{"compound": "InGaAlN3", "space_group": "P21", "system": "(001) surface, 14.7 Å film", "method": "PBEsol", "ionization potential [eV]": 6.1}
{"compound": "Mo4SeS5Te2", "system": "free-standing 2D crystal", "method": "LDA", "remark": "doubtful", "ionization potential [eV]": 5.6}
{"compound": "niobium(III) nitride", "space_group": "I41md, No. 109", "system": "(110) surface, thickness t = 13.4 Å", "method": "PBE", "ionization potential [eV]": 3.0}
{"compound": "perovskite strontium tin oxide", "space_group": "Pnma, No. 62", "system": "(100) surface, thickness t = 8.7 Å", "method": "PBE", "ionization potential [eV]": 6.0, "expt.": "SrSnO3 (Pnma): ionisation energy 7.923 eV (film, 11 nm, in situ UPS)"}
{"compound": "Sb2Te3", "space_group": "Pnma", "system": "sheet, 2 layers", "method": "HSE06@PBE", "ionization potential [eV]": 4.7}
{"compound": "InGaAlAs3 (indium gallium aluminum arsenide)", "system": "(010)-oriented film, ~10 Å slab cut parallel to the {100} planes of the tetragonal parent structure", "method": "HSE06@PBE", "ionization potential [eV]": 5.3}
{"compound": "Li2TiF6", "space_group": "P42/mnm", "system": "(001) surface, 13.6 Å film", "method": "PBE", "ionization potential [eV]": 8.4}
{"compound": "PtSnSe", "space_group": "P213", "system": "(001) surface, 12.7 Å film", "method": "PBE", "ionization potential [eV]": 5.1}